Calculated properties

Within r2SCAN meta-GGA, a (11-20) slab of PtAu3 (approx. thickness: 7 Å, orientation: {110} (parent cubic basis), substitution: Li for outermost Au) is found to have a workfunction of 3.31 eV.

A free-standing 2D crystal of monoclinic Ge3AsP2 (space group C2/m, no. 12) (2-layer stack) was studied in DFT-LDA, where its electron effective mass m* equals 0.28 m0.

VNiGe (space group P21/m) was studied in TM, where its N(E) within ~0.2 eV of EF equals 0.599 states/eV per atom.

L12 CrNi3 was studied in r2SCAN meta-GGA, where its calculated band gap Eg equals 0.00 eV.

InNbO4 (space group C2) was studied in r2SCAN meta-GGA, where its mass density equals 6.182 g/cm^3, its average nearest-neighbor distance equals 1.955 Å, its lattice constant a equals 9.696 Å, its b-axis length equals 11.59 Å, its c lattice constant equals 7.083 Å and its angle β between the conventional lattice vectors a and c equals 132.8 degrees.

SrTa3O6 (space group R3m) was studied in HSE06 hybrid DFT, where its N(E) within ~0.4 eV of EF equals 0.278 states/eV per atom.

The neutral neptunium vacancy in B1 neptunium monosulfide (simulation box of 32 atoms) was studied in DFT (PBEsol), where its average nearest-neighbor outward relaxation at the defect site equals -0.015 Å and its maximum change in position of a host atom equals 0.015 Å.

An arsenic-for-selenium substitution in hexagonal KCuSe (space group P63/mmc, no. 194) (1 out of 8) was studied in HSE06 hybrid DFT, where its calculated gap between the highest occupied and lowest unoccupied levels equals 0.000 eV.

Within optB86b-vdW, a (010) film of WSi2C3 (about 14 Å thick (on the ordered crystal's own axes)) is found to have a workfunction of 5.37 eV.

Within r2SCAN+D3(BJ), a lutetium-for-antimony substitution (site 1 of 3) in hexagonal Sb2Te (space group P-3m1, no. 164) (1 out of 24) is found to have a substitution energy of -1.39 eV.

Within EV93, the neutral germanium vacancy (next to 4 Sn) in tetragonal ordered Sn0.5Ge0.5 (space group P-4m2, no. 115) (simulation box of 32 atoms) is found to have a N(E) within ~0.4 eV of EF of 0.216 states/eV per atom.

Within r2SCAN+D3(BJ)-ATM, hexagonal CaMg6Zn6(10-11) surface (space group P6/mmm, no. 191) (8.4-Å-thick slab) is found to have a surface energy per unit area of 1.05 J/m^2.

A sulfur-for-nitrogen substitution (site 3 of 4) in monoclinic Hf6ZrN7 (space group C2/m, no. 12) (1 out of 21) was studied in r2SCAN+rVV10, where its N(E) within ~0.4 eV of EF equals 0.305 states/eV per atom.

An antimony-for-sulfur substitution in hexagonal Sc2CS (space group P63/mmc, no. 194) (1 out of 8) was studied in r2SCAN meta-GGA, where its substitution energy equals 4.51 eV.

Within HSE06 hybrid DFT, Na substituting for Cu in chalcopyrite CuBSe2 (space group I-42d) (1 in 8) (remark: doubtful: it includes the strain energy of another functional's geometry) is found to have a substitution energy of -0.34 eV.

Within DFT-LDA, trigonal In6AsP5 (space group P31m, no. 157) is found to have an electron effective mass m* of 0.03 m0.

A niobium-for-vanadium substitution in L12 VPd3 (1 out of 8) was studied in DFT (PBEsol), where its N(E) within ~0.4 eV of EF equals 0.942 states/eV per atom, its spin polarization near the Fermi level equals 78.55 %, its M_tot per cell equals 9.486 μB and its maximum local spin moment equals 1.470 μB.

orthorhombic ordered Sr0.5Ca0.5Co2B2 (space group F222, no. 22) was studied in HSE06 hybrid DFT (remark: doubtful: it includes the strain energy of another functional's geometry), where its E_form equals -0.04 eV per atom.

A neutral native silver interstitial in hexagonal CaLa2Ag6 (space group P6/mmm, no. 191) (simulation box of 27 atoms) was studied in HSE06 hybrid DFT, where its N(E) within ~0.4 eV of EF equals 0.546 states/eV per atom.

The neutral silicon vacancy (3-fold site) in triclinic Sc3Si5 (space group P1, no. 1) (32-site supercell, μ_Si at the Si-rich limit) was studied in HSE06 hybrid DFT (remark: doubtful: it includes the strain energy of another functional's geometry), where its defect formation enthalpy ΔHf equals 1.38 eV.

A neutral chromium-on-lanthanum antisite defect in cubic LaCrF6 (space group Fm-3m, no. 225) (simulation box of 32 atoms) was studied in r2SCAN meta-GGA, where its M_tot per cell equals 15 μB and its maximum local spin moment equals 2.690 μB.

Within DFT (PBEsol), a gadolinium-for-niobium substitution in M-yttrium niobate (1 out of 4) is found to have a lattice constant a of 7.291 Å, a b-axis length of 10.90 Å, a c lattice constant of 5.246 Å, a ⟨dNN⟩ (dopant site, 4-fold coordination) of 2.207 Å and a ΔV/V (per-atom volumes) of 2.425 %.

Within r2SCAN meta-GGA, monoclinic IrRhCo10Ni2 (space group Pm, no. 6) is found to have a magnetic moment of 1.50 Bohr magnetons per atom.

Ag substituting for Pd (5-fold site) in LaPd2SbP (space group Cmme) (1 in 12) was studied in WC (remark: doubtful: it includes the strain energy of another functional's geometry), where its substitution energy equals 1.59 eV.

Within r2SCAN meta-GGA, Ba2MgBi2 (space group Ibam) is found to have an electron effective mass m* of 0.40 m0.

Bi substituting for Se in CdSe (space group Fm-3m) (1 in 16) was studied in BEEF-vdW, where its calculated gap between the highest occupied and lowest unoccupied levels equals 0.000 eV.

A neutral P vacancy (site 2 of 5) in In3Ga5P8 (space group Amm2) (32-atom cell, from the pure elements) was studied in HSE06 hybrid DFT (remark: doubtful: it includes the strain energy of another functional's geometry), where its defect formation enthalpy ΔHf equals 2.99 eV.

Within r2SCAN meta-GGA, cubic Cu6BiAsS8 (space group F-43m, no. 216) is found to have an atomic volume of 19.3 A^3/atom.

Within r2SCAN meta-GGA, the (110) surface of NbPdGa (space group I4mm) (10.2 Å film) is found to have a surface energy per unit area of 1.83 J/m^2.

Within r2SCAN meta-GGA, tetragonal MoMn2Ga(110) surface (space group P4/mmm, no. 123) (6.3-Å-thick slab) (remark: doubtful) is found to have an average nearest-neighbor distance of 2.646 Å, a vertical distance between the film's topmost and bottommost nuclei of 4.768 Å and a separation of the closest pair of atoms of 2.601 Å.

A neutral yttrium-on-zinc antisite defect (14-fold site) in rhombohedral MgY3Zn4 (space group R-3m, no. 166) (simulation box of 32 atoms) was studied in r2SCAN+SOC, where its N(E) within ~0.4 eV of EF equals 0.641 states/eV per atom.

In experiments on AgSbS2 (C2/c), the volume is 23.17 Å³/atom (diffraction). Within HSE06 hybrid DFT, monoclinic silver antimony sulfide (space group P2/c, no. 13) is found to have an atomic volume of 22.4 A^3/atom.